First-principles data

* Ti<sub>3</sub>MoIr (Cmcm): r²SCAN magnetic moment 0.00 μB/atom
* La<sub>3</sub>Re<sub>2</sub>O<sub>10</sub> (C2/m): r²SCAN bulk modulus 133 GPa
* ScTeSe<sub>2</sub> (Cmcm): r²SCAN+D4 volume 23.3 Å³/atom
* (100)-oriented FeNi<sub>7</sub> surface (Fm-3m): r²SCAN surface energy 2.57 J/m2
* CuBC<sub>4</sub>N<sub>4</sub> (copper(I) tetracyanoborate) (P-43m), F<sub>i</sub> defect: the study of a defect (r²SCAN, against HSE06's band edges) defect's formation energy in mid-gap, under the growth that favours it 1.62 eV, interstitial's formation energy in mid-gap, from its element -1.45 eV
* cubic perovskite rubidium tantalate: HSE calculated band gap 3.46 eV
* Hf8N7H (Fm-3m): r²SCAN magnetic moment 0.00 μB/atom
* CaNiGa<sub>2</sub> (Cmcm): r²SCAN volume 18.0 Å³/atom [observed: volume = 18.29 Å³/atom (293 K, diffraction)]
* Au<sub>2</sub>TlSb<sub>2</sub> (C2/m): r²SCAN+rVV10 formation energy -0.07 eV/atom
* MgHg<sub>2</sub>S<sub>3</sub> (Imm2), Be<sub>i</sub> defect: a hydrogen-like model (on r²SCAN+rVV10's band mass) (remark: a hydrogen-like estimate) defect's donor level, below the conduction-band bottom 0.01 eV, defect's deepest level, from the nearer band edge 0.04 eV
* defect chalcopyrite HgAl2Se4 (I-4): r²SCAN+rVV10 formation energy -0.81 eV/atom
* K<sub>2</sub>Zn<sub>5</sub>As<sub>4</sub> (Cmcm): r²SCAN+rVV10 formation energy -0.44 eV/atom
* BaMgBiF (P4/nmm): r²SCAN+rVV10 volume 26.4 Å³/atom
* CaSb<sub>2</sub>Te<sub>4</sub> (R-3m): HSE06 with spin-orbit coupling excess of the least direct gap over the band gap by HSE06 with spin-orbit coupling 0.00 eV, narrowing of HSE06's band gap by spin-orbit coupling 0.36 eV
* AlNbO<sub>4</sub> (aluminum orthoniobate) (I4<sub>1</sub>md): r²SCAN magnetic moment 0.00 μB/atom
* NaInCl4 (Pbcn), (111) surface: r²SCAN+rVV10 surface energy 0.24 J/m2
* Cu<sub>2</sub>MgIn<sub>2</sub>S<sub>5</sub> (Cm): HSE calculated band gap 1.29 eV
* alpha-SnSe (Pnma): vdW-DF3-opt2 density 6.07 g/cm³, energy above competing phases -93 meV/atom [observed: density = 6.179 g/cm³ (273 K)]
* MgB<sub>2</sub>O<sub>4</sub> (magnesium metaborate) (Pbcn): r²SCAN density 2.68 g/cm³, energy above competing phases 69 meV/atom, cohesive energy 6.33 eV/atom
* Mg<sub>2</sub>CdSe<sub>3</sub> (Cmc2<sub>1</sub>): r²SCAN density 4.06 g/cm³, energy above competing phases 1 meV/atom, cohesive energy 3.25 eV/atom
* Eu<sub>2</sub>ZnSn<sub>3</sub> (P6<sub>3</sub>/mmc): r²SCAN formation energy -0.61 eV/atom
* AgAlSnTe<sub>4</sub> (I-4): r²SCAN+rVV10 magnetic moment 0.00 μB/atom
* (2-21)-oriented NbBrCl<sub>4</sub> surface (P-1): r²SCAN+rVV10 surface energy 0.13 J/m2
* Ta<sub>2</sub>Mn<sub>3</sub>Ir (P6<sub>3</sub>/mmc): r²SCAN density 13.79 g/cm³, energy above competing phases 31 meV/atom, cohesive energy 5.75 eV/atom, states at Fermi level 0.86 per eV per atom